Task: estimate the DFT (LDA) result for a neutral germanium antisite on the carbon site (Ge_C) in Si2CGe [R3m, rhombohedral] (28-atom cell) (remark: doubtful).
Answer: density of states within about 0.4 eV of the Fermi energy 0.253 states/eV per atom

Q: What does DFT-PBEsol give for a (110)-oriented Heusler MnRh2Ge surface [Fm-3m, cubic] (8.5 Å film)?
A: The density of states within about 0.2 eV of the Fermi energy is 0.592 states/eV per atom, the spin polarization P close to the Fermi level is 26.96 % and the largest on-site spin moment is 3.884 Bohr magnetons.

Q: What does SevenNet-l3i5 (machine-learned potential) give for GeCSi2O8 [P3, trigonal]?
A: The V/N is 14 A^3/atom.

Q: What does DFT-PBE give for a neutral tellurium vacancy (V_Te) in a sheet of InGaSeTe (36-atom cell) (remark: doubtful)?
A: The electron affinity χ is 4.1 eV.

Q: What does DFT-PBE give for Mn2NiO3 [P-3m1, trigonal]?
A: The density of states within about 0.2 eV of the Fermi energy is 1.089 states/eV per atom, the spin polarization P close to the Fermi level is -31.87 % and the largest on-site spin moment is 4.098 Bohr magnetons.

Q: What does DFT-PBEsol give for a neutral Rh vacancy in NdRh2Si2 [I4/mmm] (25-atom cell, from the pure elements)?
A: The E_f is 2.9 eV.

Task: estimate the DFT (LDA) result for aluminum incorporated on the silicon sublattice (Al_Si) (next to 3 Ge and 1 Si) in ordered Sn0.125Si0.375Ge0.5 [P3m1, trigonal] (1 in 12).
Answer: density of states within about 0.4 eV of the Fermi energy 0.091 states/eV per atom

Q: What does DFT (LDA) give for a (010)-oriented NiSb2 surface [Pnnm, orthorhombic] (9.4 Å film)?
A: The density of states within about 0.2 eV of the Fermi energy is 0.513 states/eV per atom.

Q: What does HSE06@PBE give for Ba2YTaO6 [Fm-3m]?
A: The calculated smallest direct gap is 5.160 eV.
When it is measured, the band gap is 4.6 eV (powder, diffuse reflectance).

Q: What does DFT-r2SCAN give for oxygen incorporated on the sulfur sublattice (O_S) in zinc-blende ZnS [F-43m, cubic] (1 in 16)?
A: The length of lattice vector a is 5.336 Å, the mean dopant–neighbour distance over the 4 closest atoms is 2.046 Å and the per-atom volume change ΔV/V_0 is -2.829 %.

Task: estimate the DFT-PBEsol result for Sc4AlGaN6 [Cm, monoclinic].
Answer: enthalpy of formation -1.6 eV per atom

Q: What does DFT-PBEsol give for a (100)-oriented HfTiGa2As2 surface [C2, monoclinic] (4.4 Å film) (remark: doubtful)?
A: The density of states within about 0.2 eV of the Fermi energy is 0.298 states/eV per atom.